When ferroelectric sodium nitrite (under +1.5% shear between [001] and [100]) is calculated with PBE, the calculated minimum direct energy gap is 2.592 eV. When unstrained NaNO2 (Imm2) is measured, the optical gap is 3.14 eV (single crystal, 298 K, approximate, optical absorption edge). When ordered AgCl0.25I0.75 in P3m1 (under +4.5% shear between [1-100] and [0001]) is calculated with LDA, the calculated minimum direct energy gap is 0.820 eV. We ran PBE on ScMg2Se3F in P-6m2 ((0001) biaxial strain, ε = +3%) and found that its calculated minimum direct energy gap is 1.447 eV. We ran rev-vdW-DF2 on a sheet of SnGeSe2 and found that its calculated minimum direct energy gap is 1.193 eV. When In2GeHfO7 in Cm is calculated with PBEsol, the calculated minimum direct energy gap is 2.492 eV. When w-BN in P63mc is calculated with HSE06@PBE, the calculated minimum direct energy gap is 9.905 eV. Experimentally, BN (hexagonal (layered), P63/mmc) has a smallest direct gap of 6.42 eV (film, 300 K, photocurrent excitation spectroscopy). When InGaPAs in P3m1 ((0001) biaxial strain, ε = -1.2%) is calculated with HSE06, the calculated minimum direct energy gap is 0.718 eV. When ZnCd5Te6 (zinc cadmium telluride) in P31m ((0001) biaxial strain, ε = +1%) is calculated with PBEsol+D3, the calculated minimum direct energy gap is 0.631 eV.